Simulation summary

monoclinic Mg₂GeHfO₆ (space group Cc) was studied in LDA, where its electron effective mass equals 0.41 electron masses.

Within PBE0+D3(BJ), orthorhombic tantalum oxide (Ta₂O₅) (space group Cmmm) (-2% uniaxial strain along [010]) is found to have a calculated smallest direct gap of 4.813 eV. Measurements on unstrained Ta2O5 (Amm2) find a band gap of 4.0 eV (powder, diffuse reflectance).

Within PBEsol, monoclinic AuPd₃Sn₄ intermetallic (space group C2/m) is found to have a formation energy of -0.40 eV per atom.

Within SevenNet-l3i5 (machine-learned potential), orthorhombic cobalt nickel silicide (Co₃Ni₂Si₁₀) (space group Immm) is found to have a formation energy of -0.46 eV per atom.

Within r2SCAN, monoclinic Co₂PtAl₄ intermetallic (space group Cm) is found to have a mean distance from the Pt site to its 14 nearest neighbours of 2.758 Å.

rhombohedral titanium oxide (Ti₂O₃) (space group R3̄m) (at 1.5 GPa) was studied in PBE+U (remark: doubtful: it relaxed to a cell whose proportions differ from the given one's by over 8%), where its volume equals 21.1 Å³ per atom. Measurements on Ti2O3 (R-3c) at ambient pressure find a volume of 10.44 Å³/atom (diffraction).

monoclinic magnesium cadmium zinc oxide (Mg₂CdZn₃O₆) (space group Cm) (-2.25% uniaxial strain along [001]) was studied in PBEsol, where its electron effective mass equals 0.20 electron masses.

Within PBE, ScGaSb2 (space group P3m1) (on the lattice of AlGaSb2) is found to have a calculated smallest direct gap of 0.899 eV.

Within WC, tetragonal manganese selenide (Mn₃Se₂) (space group P4mm) (+2.25% shear strain between [100] and [001]) is found to have a density of states within about 0.2 eV of the Fermi level of 0.916 states/eV per atom, a spin polarisation near the Fermi level of -20.17 % and a largest spin moment on one atom of 3.168 μB.

trigonal indium yttrium aluminum nitride (In₂YAlN₄) (space group P3m1) was studied in HSEsol, where its calculated smallest direct gap equals 1.611 eV.

monoclinic ordered PtPdGe₀.₅Si₁.₅ (space group Pm) (+2% biaxial strain in the (001) plane) was studied in PBE, where its volume equals 16.0 Å³ per atom.

tetragonal NbW₂Mo intermetallic (space group P4mm) was studied in PBE, where its volume equals 16.5 Å³ per atom.

tetragonal BSnN₂Cl (space group I4̄m2) was studied in PET-MAD-S 1.6 (machine-learned potential) (remark: doubtful: the cell is unstable against strain in DFT), where its elastic constant C11 equals 107.8 GPa, its elastic constant C12 equals 166.1 GPa, its elastic constant C13 equals 97.49 GPa, its elastic constant C33 equals 287.7 GPa and its elastic constant C44 equals 32.27 GPa.

Within LDA, trigonal In₂PI (space group P3m1) (+1.6% biaxial strain in the (0001) plane) is found to have a density of states within about 0.4 eV of the Fermi level of 0.227 states/eV per atom.

trigonal Ga₂NP (space group P3m1) (+2% biaxial strain in the (0001) plane) was studied in PBE, where its volume equals 16.7 Å³ per atom.

YGa5N6 (space group P3m1) was studied in PBE, where its volume equals 12.8 Å³ per atom.